Simulation summary

CaCoSi (P4/nmm) | r2SCAN | theoretical band gap 0.00 eV
TiW2N (P4/nmm) | HSE06 (remark: doubtful: the cell isn't fully relaxed) | theoretical band gap 0.00 eV
delafossite AgGaO2 (R-3m) | HSE06 | ΔHf -1.28 eV/atom
Li2Lu2Pd2SiGe (R3m), superlattice, 2/2 stacking | HSE06 | theoretical band gap 0.61 eV
B2 PdAl | MS2 | near-Fermi-level density of states (DOS, window half-width ≈ 0.4 eV) 0.317 states/eV per atom
Mo2CoCu (Pmm2) | r²SCAN+rVV10 | theoretical band gap 0.00 eV
CrIrCo (P2_1/m) | r2SCAN | volume per atom 11.9 Å^3/atom
fluorite-type SnO2 (Fm-3m) | PBEsol | polycrystalline shear modulus in the Voigt-Reuss-Hill approximation 62.40 GPa | Hill Young's modulus EH 170.2 GPa | C11 509.0 GPa | C12 58.12 GPa | C44 15.79 GPa | Poisson's ratio (Voigt–Reuss–Hill average) 0.364; vs experiment: SnO2 (P42/mnm): shear modulus 101 GPa (single crystal, Voigt-Reuss-Hill average of ultrasonic elastic constants), Young's modulus 263 GPa (298 K), Poisson's ratio 0.29 (single crystal, Voigt-Reuss-Hill average of ultrasonic elastic constants)